Ce3AlN (Pm-3m): theory against experiment

Lattice constant a. Calculations give 4.789 Å with GGA-PBEsol. Experiment gives 5.011 Å (X-ray powder diffraction) and 5.008 Å (cubic, nitrogen-deficient).